Simulation summary

Crystal  Symmetry  Case  measured  Functional  Remark  Result
trigonal HfSi3C4  P3m1  -  -  DFT-PBEsol  -  ρ 5.546 g/cm3; average distance from each atom to its closest neighbor 1.919 Å; unit cell dimension a 3.188 Å; lattice parameter c 10.57 Å; average distance from the Hf site to its 4 nearest neighbors 2.097 Å
zinc blende gallium mononitride  F-43m  -  electronic permittivity 5.35 (zinc blende, single crystal, 300 K)  DFT-PBE  -  mean clamped-ion dielectric constant 5.915
rhombohedral AgLiCl2  R-3m  -  -  DFT-PBEsol  -  ρ 4.179 g/cm3; average distance from each atom to its closest neighbor 2.608 Å; unit cell dimension a 3.720 Å; lattice parameter c 18.47 Å; average distance from the Li site to its 6 nearest neighbors 2.571 Å
rhombohedral TiAl3O6  R3  under biaxial strain of +0.75% in the (0001) plane  -  DFT-PBEsol  -  perpendicular strain ε⊥ along the (0001) normal -0.524 %
Ti4Pt3NiGe4  R3m  -  -  DFT (LDA)  -  harmonic mean of the directional hole effective masses 0.794 m0
trigonal ScSnGeSbSe5  P3m1  +2% (0001) biaxial strain, out-of-plane dimension fixed  -  rVV10  -  average distance from each atom to its closest neighbor 2.848 Å; shortest Ge nearest-neighbour distance 2.844 Å; distance from germanium to the furthest atom in its first coordination sphere 2.995 Å
cubic Ti3Sn  Pm-3m  +1.5% strain applied along the [001] axis  -  SevenNet-l3i5 (machine-learned potential)  -  min. optical phonon freq. at Γ (imag. as negative) 95.05 cm^-1
SiSn  Fm-3m  -1.5% biaxial strain in the (001) plane  -  GFN1-xTB (tight binding)  -  min. optical phonon freq. at Γ (imag. as negative) 301.0 cm^-1
monoclinic ordered Sn0.5Si0.5O2  P2  under biaxial strain of +2.4% in the (010) plane  -  MACE-MPA-0 (machine-learned potential)  -  energy relative to the unstrained structure 3.910 meV per atom; avg. in-plane stress (+ = tension) 1.628 GPa
rhombohedral LiICl2  R-3m  pressure: 3 GPa  -  PBE+D3(BJ)  -  volume per atom 26 Å^3/atom
hexagonal TaMoN2  P-6m2  -  -  rev-vdW-DF2  -  electronic DOS in a window of about ±0.2 eV centered on the Fermi energy 0.459 states/eV per atom; mean Fermi velocity ⟨vF⟩ 4.709 10⁵ m/s
trigonal zirconium(IV) oxide  P3_121  -  ZrO2 (baddeleyite, P21/c): density 5.89 g/cm³  DFT-PBEsol  -  ρ 2.714 g/cm3; average distance from each atom to its closest neighbor 1.956 Å; unit cell dimension a 6.197 Å; lattice parameter c 6.800 Å; average distance from the Zr site to its 4 nearest neighbors 1.956 Å
HfTiS4  P2/m  +1.5% shear strain between [010] and [001]  -  rev-vdW-DF2  -  min. optical phonon freq. at Γ (imag. as negative) -83.57 cm^-1
tetragonal RuCoNi2Si8  P4/mmm  -  -  DFT-PBE  -  electronic DOS in a window of about ±0.4 eV centered on the Fermi energy 0.323 states/eV per atom
tetragonal lithium indate  P4/mmm  pressure: 20 GPa  -  rev-vdW-DF2  -  min. optical phonon freq. at Γ (imag. as negative) -388.5 cm^-1
monoclinic In3Ga2AlSb6  Cm  under biaxial strain of -0.75% in the (001) plane  -  MACE-MPA-0+D3(BJ) (machine-learned potential)  -  volume per atom 31 Å^3/atom
cubic Co4TiAl3  Im-3m  -  -  PET-OMat-S (machine-learned potential)  -  formation enthalpy -0.6 eV atom⁻¹
trigonal Cd3SeTe2  P3m1  -1% strain applied along the [0001] axis  -  DFT (r2SCAN)  -  energy relative to the unstrained structure 0.612 meV per atom; σ_uniaxial (tensile > 0) -0.519 GPa
trigonal NiCuMg  P3m1  -  -  SevenNet-0 (machine-learned potential)  -  bulk elastic modulus 106 GPa
tetragonal Sb2Sr2CaFe2O8  I4/mmm  -  -  optB86b-vdW+U  doubtful: the average over energy may be far from the value at the Fermi level itself, and can even change the other way  electronic DOS in a window of about ±0.4 eV centered on the Fermi energy 0.243 states/eV per atom; near-EF spin polarization -48.64 %
ScBiFe2O6  R3  -  -  DFT-PBEsol  -  volume per atom 11 Å^3/atom
rhombohedral Sc4In3N7  R3m  -  -  PET-OMAD-S (machine-learned potential)  -  formation enthalpy -1.1 eV atom⁻¹
Si  Ia-3  -1.5% biaxial strain in the (001) plane  -  PET-MAD-S 1.6 (machine-learned potential)  -  energy relative to the unstrained structure 4.974 meV per atom; avg. in-plane stress (+ = tension) -2.965 GPa
tetragonal Li4SrSe2I2  P4/mmm  -2% strain applied along the [110] axis  -  HSEsol  -  calculated direct band gap 2.930 eV
monoclinic Li4NiPdAs4  C2/m  -  -  DFT (LDA)  -  electronic DOS in a window of about ±0.2 eV centered on the Fermi energy 0.204 states/eV per atom
B2 caesium chloride  -  -  CsCl (Pm-3m): highest zone-centre phonon 101 cm⁻¹ (film, far-infrared transmission)  DFT-PBE  without LO-TO splitting  maximum zone-center phonon frequency (no LO-TO splitting) 77 cm^-1
hexagonal ordered Ta0.5Nb0.5C  P-6m2  at 5 GPa, starting from the P3m1 structure  -  DFT (LDA)  -  calculated band gap 0.0 eV
hexagonal WSiC2  P6_3mc  -  -  DFT-PBE  -  formation enthalpy 0.3 eV atom⁻¹
trigonal Cd3ZnSe2Te2  P3m1  -  -  DFT-PBEsol  -  volume per atom 30 Å^3/atom
hexagonal AgCuAl2  P-6m2  -  -  DFT-PBEsol  -  volume per atom 15 Å^3/atom
hexagonal Zr4AlSn  P-6m2  -  -  DFT-PBE  -  volume per atom 22 Å^3/atom
orthorhombic BST 50/50  Amm2  -  -  DFT-PBE  -  unit cell dimension a 3.958 Å; cell length b 7.919 Å; lattice parameter c 8.254 Å; ρ 5.349 g/cm3; average distance from each atom to its closest neighbor 2.074 Å; shortest Sr nearest-neighbour distance 2.689 Å